Simulation summary

Crystal; Symmetry; System; observed; Functional; Remark; Result
RuFe₇; P6̄m2; at 8 GPa; -; SCAN; doubtful; calculated band-gap energy 0.0 eV
AlTc₂; I4/mmm; -2.25% uniaxial strain along [001]; -; PET-OMAD-S (machine-learned potential); -; min. optical phonon freq. at Γ (imag. as negative) 268.0 cm-1
GaIn₅NAs₅; Cm; -1.5% uniaxial strain along [001]; -; PBEsol; -; calculated band-gap energy 0.0 eV
yttrium scandate; I4/mcm; -; -; PBE; without LO-TO splitting; highest Γ-point phonon frequency 792 cm-1
SnZrSrBaO₆; F4̄3m; -; -; r2SCAN; -; V/N 14 Å^3/atom
ScP₂S₄I; P4/mmm; -; -; r2SCAN; -; V/N 24 Å^3/atom
Sn₂CuPdAg₄; Pm; -0.75% biaxial strain in the (001) plane; -; PBEsol; -; "DOS near EF (about ±0.2 eV) 0.304 states/eV per atom; E(ε) − E(0) 0.834 meV atom⁻¹; average of the two in-plane principal stresses (tension taken as positive) -0.978 GPa"
Ca₃GeS; Imma; -3% uniaxial strain along [010]; -; r2SCAN; -; V/N 28 Å^3/atom
YGaAlN3; P3m1; -; -; r2SCAN; -; low-frequency dielectric constant 71
strontium hafnate; Cmcm; -; -; LDA; doubtful: it includes the strain energy of another functional's geometry; total energy with respect to the P4/mbm structure -9.72 meV atom⁻¹
Hf₂FeCuO₆; R3; -; -; MACE-MPA-0 (machine-learned potential); -; V/N 12 Å^3/atom
NiSi3P4; I-42m; +4.5% uniaxial strain along [110]; unstrained NiSi3P4 (I-42m): volume = 17.22 Å³/atom (diffraction); PET-OMAD-S (machine-learned potential); -; V/N 18 Å^3/atom
CsKAu2; P4/mmm; -; -; PBEsol+D3(BJ); doubtful: it includes the strain energy of another functional's geometry; formation enthalpy -0.1 eV per atom
NbW₂TiSi₄; Pmm2; +0.8% uniaxial strain along [100]; -; PBE; -; "longest Si bond length in the first coordination shell 3.046 angstrom; average strain perpendicular to the loading direction -0.244 %"
HfZrTi2N4; Cm; -1.5% uniaxial strain along [010]; -; PBEsol; -; V/N 10 Å^3/atom
BiCuRhLi; F4̄3m; on the lattice of LiRhPdBi; -; PBE; -; "DOS near EF (about ±0.2 eV) 0.654 states/eV per atom; average vF 4.554 10⁵ m/s"
NiRuGeSi; P2₁; +0.5% uniaxial strain along [010]; -; PBE; -; V/N 13 Å^3/atom
TaSbV2O10; P4; -; -; PBEsol; -; "a 6.734 angstrom; cell parameter along the c axis 3.915 angstrom; theoretical density 5.281 g/cm3; average nearest-neighbor distance 1.764 angstrom; minimum first-shell coordination distance d_min of O 1.708 angstrom; longest O bond length in the first coordination shell 2.070 angstrom"
BiZnK; P4/nmm; -; -; SevenNet-0 (machine-learned potential); -; "G_Hill 7.68 GPa; VRH Young's modulus 20.32 GPa; elastic modulus C11 37.86 GPa; elastic modulus C12 10.03 GPa; elastic modulus C13 13.74 GPa; elastic modulus C33 23.65 GPa"
Ru4Mo3; R-3m; -; -; PET-OMat-S (machine-learned potential); -; formation enthalpy 0.1 eV per atom
Al₆GaInN₈; Pm; +2.4% uniaxial strain along [010]; -; PBEsol; -; "longest N bond length in the first coordination shell 2.143 angstrom; average strain perpendicular to the loading direction -0.621 %"
Ti₂NbHfSi₄; Pmmm; +1.5% biaxial strain in the (100) plane, other dimensions held; -; MACE-MPA-0 (machine-learned potential); -; "E(ε) − E(0) 6.423 meV atom⁻¹; average of the two in-plane principal stresses (tension taken as positive) 4.201 GPa"
BiLa₂Sb₃; Aem2; -; -; PBEsol; -; formation enthalpy -0.8 eV per atom
L12 Pt₃Ti; Pm3̄m; -; -; AM05; -; "DOS near EF (about ±0.2 eV) 0.381 states/eV per atom; average vF 2.709 10⁵ m/s"
Ni3Cu3In2; R-3m; -; -; r2SCAN; -; V/N 13 Å^3/atom
3R-tungsten disulfide; -; +1.2% shear strain between [1-100] and [0001]; -; PBE+D3(BJ); -; min. optical phonon freq. at Γ (imag. as negative) 295.7 cm-1
TaHfVSe₆; P3m1; -; -; LDA; doubtful: it includes the strain energy of another functional's geometry; formation enthalpy -0.9 eV per atom
orthorhombic ruthenium diboride; -; +2% uniaxial strain along [001], other dimensions held; -; SCAN; -; DOS near EF (about ±0.2 eV) 0.200 states/eV per atom
ordered In₀.₇₅Al₀.₂₅N; Pm; -; -; r2SCAN+D3(BJ); -; electron effective mass m* 0.11 m₀
rhombohedral lanthanum aluminate; R3̄c; -; volume = 10.85 Å³/atom (diffraction); SevenNet-l3i5+D3(BJ) (machine-learned potential); -; V/N 11 Å^3/atom
GeSi3; P3m1; at 2 GPa; -; revPBE; -; hole effective mass mh* harmonically averaged over directions 0.203 m₀
ordered Ge₀.₂₅Si₀.₇₅O₂; C2/m; -; -; rigid-ion Morse (force field); -; V/N 9 Å^3/atom